Simulation summary

Within WC, Mn on the Cu site in wurtz-stannite MgCu2SiS4 (1 in 8) is found to have a calculated widest gap near the Fermi level of 1.431 eV and a calculated gap between filled and empty levels of 0.046 eV. When undoped MgCu2SiS4 (Pmn21) is measured, the band gap is 3.2 eV (powder, UV/Vis/NIR diffuse reflectance).
Within DFT-r2SCAN, B on the N site (site 3 of 3) in rhombohedral Hf3ZrN3 in R3m (1 in 12) is found to have a density of states within about 0.4 eV of the Fermi level of 0.427 states/eV per atom.
A neutral Si-on-Ni antisite (next to 10 Ni and 2 Si) in tetragonal Ni8Si in I4/mmm (27-atom cell, Ni-rich) was studied in DFT-r2SCAN, where its defect formation energy equals 0.4 eV.
tetragonal Ti2V2N in P4/mmm was studied in DFT-HSE06, where its density of states within about 0.4 eV of the Fermi level equals 0.542 states/eV per atom, its shear modulus (Hill average) equals 103.1 GPa, its Young's modulus (Hill average) equals 266.8 GPa, its Poisson's ratio (Hill average) equals 0.294, its longitudinal speed of sound in a polycrystal equals 8.059 km/s and its transverse speed of sound in a polycrystal equals 4.356 km/s.
A neutral As vacancy in Ga4AsSb3 in P-4m2 (32-atom cell, from the pure elements) was studied in DFT-PBEsol, where its defect formation energy equals 2.8 eV.
trigonal SrZn2F6 in P-31m was studied in r2SCAN+D3(BJ)-ATM, where its calculated band gap equals 5.4 eV.
La2LuScO6 in P-6m2 was studied in DFT-HSE06, where its calculated widest gap near the Fermi level equals 4.892 eV and its calculated gap between filled and empty levels equals 4.892 eV.
Ca on the Sr site in monoclinic LiSrBO3 in P21/c (1 in 4) was studied in DFT-r2SCAN, where its lattice constant a equals 6.482 Å, its lattice constant b equals 6.592 Å, its lattice constant c equals 7.730 Å, its mean distance from the doped site to its 7 nearest neighbours equals 2.488 Å and its change in volume per atom equals -1.985 %.
Within DFT-r2SCAN, Y2Ir6Al3B in P-6m2 is found to have a density of 12.24 g/cm³, a mean distance to the nearest neighbour of 2.482 Å, a lattice constant a of 5.562 Å, a lattice constant c of 7.204 Å, a mean distance from B to its 6 nearest neighbours of 2.283 Å and a mean distance from Al to its 6 nearest neighbours of 2.458 Å.
Within rVV10, a sheet of Nb2Mo2O11 in R-3m (2 layers) is found to have a calculated smallest direct gap of 2.228 eV.
Within BEEF-vdW, the neutral Cu vacancy (site 1 of 3) in monoclinic CaCu12 in C2/m (26-atom cell) is found to have a density of states within about 0.4 eV of the Fermi level of 0.305 states/eV per atom.
Within PET-OMAD-S+D3(BJ) (machine-learned potential), triclinic MgLiCuSiSTe3 in P1 is found to have a bulk modulus of 48 GPa.
Within SG4, Br on the Te site (5-fold site) in orthorhombic Sc3Te4 in Cmmm (1 in 16) (remark: doubtful: it includes the strain energy of another functional's geometry) is found to have a substitution energy of 0.1 eV.
The (010) surface of Ru2AgCu3 in Amm2 (7.5 Å film) was studied in HISS, where its calculated band gap equals 0.0 eV.
monoclinic NbCrMo4 in P2/m was studied in AM05, where its density of states within about 0.4 eV of the Fermi level equals 0.620 states/eV per atom.
Ca on the Sr site (14-fold site) in monoclinic Sr10Si10O in C2/m (1 in 20) was studied in rMS-RPBEl (remark: doubtful: it includes the strain energy of another functional's geometry), where its substitution energy equals -0.5 eV.